Computed values

[DFT (PBEsol)] Au1 O2 Sc1 (#166): mean electronic relative permittivity = 7.726, long-wavelength refractive index (mean over directions) = 2.780
[DFT-LDA] KClF2 (R-3m): mean electronic relative permittivity = 2.111, long-wavelength refractive index (mean over directions) = 1.453, birefringence (extraordinary less ordinary index) = 0.263
[DFT (PBEsol)] Hg1 Mg1 O3 Zn1 (#10), uniaxially strained by +2% along [001] (remark: doubtful): mean electronic relative permittivity = 6.293, long-wavelength refractive index (mean over directions) = 2.509
[DFT-LDA] Ba1 Cd2 O3 (#71) (remark: doubtful): mean electronic relative permittivity = 5.884, long-wavelength refractive index (mean over directions) = 2.426
[DFT (PBEsol)] Ga1 In1 S2 (#15) (remark: doubtful): mean electronic relative permittivity = 10.17, long-wavelength refractive index (mean over directions) = 3.189
[DFT-LDA] Cl6 Cs2 Ir1 Na1 (#225) (remark: doubtful): mean electronic relative permittivity = 3.356, long-wavelength refractive index (mean over directions) = 1.832
[DFT (PBEsol)] Cd2 Mg2 S1 Se3 (#156) (remark: doubtful): mean electronic relative permittivity = 5.742, mean lattice thermal conductivity at 300 K = 5.481 W/(m K), lattice thermal conductivity across the c axis at 300 K = 6.373 W/(m K), lattice thermal conductivity along the c axis at 300 K = 3.697 W/(m K), mean lattice thermal conductivity at 300 K with a single isotope of each element = 5.626 W/(m K), long-wavelength refractive index (mean over directions) = 2.396
[AK13] Cs1 F3 Li1 Na1 (#107): mean electronic relative permittivity = 1.990, long-wavelength refractive index (mean over directions) = 1.411, birefringence (extraordinary less ordinary index) = -0.009
[r2SCAN meta-GGA] Ag4 Br1 Cl3 (#121), uniaxially strained by +1.5% along [001]: mean electronic relative permittivity = 3.638, long-wavelength refractive index (mean over directions) = 1.907
[DFT (PBEsol)] Al1 In1 P2 (#115), -1.5% equibiaxial strain in (100) (remark: doubtful): mean electronic relative permittivity = 9.475, long-wavelength refractive index (mean over directions) = 3.078 [measured: Al1 In1 P2 (alloy, F-43m): refractive index = 2.9251 (film, at 1735.21 nm, spectroscopic ellipsometry at 1.735 µm)]
[DFT (PBEsol)] RbK4F5 (C2/m): mean electronic relative permittivity = 2.052, long-wavelength refractive index (mean over directions) = 1.432
[DFT (PBEsol)] Ca3Al2Se6 (R3): mean electronic relative permittivity = 5.492, long-wavelength refractive index (mean over directions) = 2.344
[r2SCAN meta-GGA] Li2 Sb1 Se3 Te1 Y1 (#6): mean electronic relative permittivity = 8.823, long-wavelength refractive index (mean over directions) = 2.970
[r2SCAN+D3(BJ)] Ba2 Ca1 O3 (#15): mean electronic relative permittivity = 3.708, long-wavelength refractive index (mean over directions) = 1.925
[r2SCAN meta-GGA] SrCa2Cd3Se6 (C2): mean electronic relative permittivity = 6.799, long-wavelength refractive index (mean over directions) = 2.607
[DFT (PBEsol)] Cd3 Se3 Te1 Zn1 (#6) (remark: doubtful): mean electronic relative permittivity = 8.023, long-wavelength refractive index (mean over directions) = 2.833
[SG4] BaSr2CaSe4 (P2/m): mean electronic relative permittivity = 5.551, long-wavelength refractive index (mean over directions) = 2.356
[DFT (PBEsol)] Pd1 Pt1 Si2 Ti1 Zr1 (#24) (remark: doubtful): mean electronic relative permittivity = 18.42, long-wavelength refractive index (mean over directions) = 4.292
[r2SCAN meta-GGA] Ba3 O1 S2 Se2 Si1 (#8): mean electronic relative permittivity = 4.430, long-wavelength refractive index (mean over directions) = 2.105
[DFT-LDA] S2 Sn1 (#227) (remark: doubtful): mean electronic relative permittivity = 7.172, long-wavelength refractive index (mean over directions) = 2.678 [measured: S2 Sn1 (P-3m1): electronic permittivity = 7.6 (in the basal plane), refractive index = 2.85 (at 589 nm, middle principal value)]
[r2SCAN meta-GGA] Ga1 In1 Se2 (#9) (remark: doubtful): mean electronic relative permittivity = 9.446, long-wavelength refractive index (mean over directions) = 3.073
[r2SCAN meta-GGA] AgAlSnS4 (I-4): mean electronic relative permittivity = 5.627, long-wavelength refractive index (mean over directions) = 2.372, birefringence (extraordinary less ordinary index) = -0.039
[r2SCAN+D3(BJ)-ATM] Al1 Li1 Mg2 O4 (#121): mean electronic relative permittivity = 2.745, long-wavelength refractive index (mean over directions) = 1.657, birefringence (extraordinary less ordinary index) = 0.014
[DFT-LDA] Cu1 Li1 Na1 P1 S4 (#82): mean electronic relative permittivity = 5.915, long-wavelength refractive index (mean over directions) = 2.432